At the HSE06@PBE level, a sheet of PtSSe (remark: doubtful) shows an E$_{vac}$ − E$_{CBM}$ of 4.34 eV.
According to rev-vdW-DF2, ordered W$_{0.25}$Mo$_{0.75}$STe (space group Pm) ((001) biaxial strain, ε = -1.5%) has a unit cell dimension a of 5.677 Å, a lattice parameter b of 3.294 Å, a cell length c of 13.67 Å, a crystallographic density D$_x$ of 7.211 g/cm^3, a mean nearest-neighbour (NN) spacing of 2.511 Å and a shortest Mo nearest-neighbour distance of 2.402 Å.
Measurements on unstrained Rb2PtS2 (Immm) find a volume of 26.33 Å³/atom (diffraction). According to PET-OMAD-S (machine-learned potential), Rb2PtS2 (space group Immm) (+1.5% biaxial strain in the (001) plane) has a V/N of 26.2 Å³ per atom.
At the HSE06 level, Hg2Zn4Se3Te3 (space group P3m1) shows a calculated smallest direct gap of 0.280 eV.
As measured, Ba0.5Sr0.5TiO3 (alloy, Pm-3m) has an optical gap of 3.05 eV (film, spin-coated at 5500 rpm on Si(100), annealed 850 C, reflectance Tauc plot). According to HSE06, ordered Ba$_{0.5}$Sr$_{0.5}$TiO$_3$ (space group Amm2) ((001) biaxial strain, ε = +3%) has a calculated band gap E$_g$ of 3.41 eV.
According to PBEsol, ordered K$_{0.5}$Rb$_{0.5}$YCdAs$_2$ (space group Cm) ((001) biaxial strain, ε = +3%) has a V/N of 27.3 Å³ per atom.
At the PBEsol level, ordered SnZr$_{0.5}$Hf$_{0.5}$O$_3$ (space group P4/mmm) (remark: doubtful: it includes the strain energy of another functional's geometry) shows an enthalpy of formation of -2.47 eV atom⁻¹.
According to SCAN, ordered BaHf$_{0.5}$Zr$_{0.5}$O$_3$ (space group P4/mmm) ((110) biaxial strain, ε = -1.6%) (remark: doubtful) has a hole effective mass m$_h$* harmonically averaged over directions of 1.291 m0.
At the PBE level, ordered Zr$_{0.25}$Hf$_{0.75}$O$_2$ (space group C222) (remark: doubtful) shows a hole effective mass m$_h$* harmonically averaged over directions of 1.899 m0.
According to PBE, a sheet of LaLuTe$_6$ (-1.5% in-plane biaxial strain) (remark: doubtful) has an E$_{vac}$ − E$_F$ of 4.80 eV.
In the lab, SrTiO3 (Pm-3m) shows a volume of 11.85 Å³/atom (diffraction). At the LDA level, cubic strontium titanium trioxide (space group Pm$\bar{3}$m) shows a V/N of 11.5 Å³ per atom.
At the PBE level, GaOs$_3$ (space group P6$_3$/mmc) (remark: doubtful: the average over energy may be far from the value at the Fermi level itself, and can even change the other way) shows a density of states within about 0.2 eV of the Fermi energy of 1.192 states/eV per atom.
At the MACE-MPA-0 (machine-learned potential) level, GaScO3 (space group R3) shows an enthalpy of formation of -2.73 eV atom⁻¹.
According to PET-MAD-S 1.6 (machine-learned potential), Cs2TlGaI3F3 (space group R3m) has a lowest Γ-point phonon frequency excluding acoustic modes (imaginary reported as negative) of -41.70 cm^-1.
According to PET-OMAD-S (machine-learned potential), ordered WS$_{0.5}$Te$_{1.5}$ (space group P$\bar{3}$m1) (remark: doubtful: it includes the strain energy of another functional's geometry) has an enthalpy of formation of -0.21 eV atom⁻¹.
At the PBEsol level, Al$_3$Sn (space group Cmmm) (remark: doubtful) shows a ⟨v$_F$⟩ of 11.17 10⁵ m/s.
According to LDA, Cu$_3$Pd$_3$CoMn (space group P$\bar{4}$m2) has a calculated band gap E$_g$ of 0.00 eV.
According to r²SCAN, W3Mo5N8 (space group P-3m1) (at 6 GPa) has a unit cell dimension a of 2.835 Å, a cell length c of 22.86 Å, a crystallographic density D$_x$ of 11.94 g/cm^3, a mean nearest-neighbour (NN) spacing of 2.148 Å, a shortest Mo nearest-neighbour distance of 2.136 Å and a largest Mo–ligand distance in the first coordination shell of 2.239 Å.
At the PBE level, ordered NiTe$_{0.5}$Se$_{0.5}$ (space group P$\bar{6}$m2) shows a crystallographic density D$_x$ of 7.910 g/cm^3, a mean nearest-neighbour (NN) spacing of 2.570 Å, a unit cell dimension a of 3.876 Å, a cell length c of 5.227 Å and a ⟨d⟩ from the Ni site to its 8 NNs of 2.597 Å.
At the RPBE level, Al$_2$CuCo (space group Cmme) ((001) biaxial strain, ε = +1.5%) shows a calculated band gap E$_g$ of 0.00 eV.
At the PBE+D3(BJ) level, Sn$_5$CdO$_6$ (space group Pmm2) shows a V/N of 17.1 Å³ per atom.
According to LDA, AuAg3Sn4 (space group Pmma) (remark: doubtful: it includes the strain energy of another functional's geometry) has an enthalpy of formation of -0.05 eV atom⁻¹.
According to r²SCAN, rock-salt CaS (space group Fm-3m) (-0.75% biaxial strain in the (001) plane) has a hole effective mass m$_h$* harmonically averaged over directions of 0.520 m0.
At the revTPSS level, PbRbI$_2$Br (space group Pmmm) (external pressure of 3 GPa) shows a hole effective mass m$_h$* harmonically averaged over directions of 0.315 m0.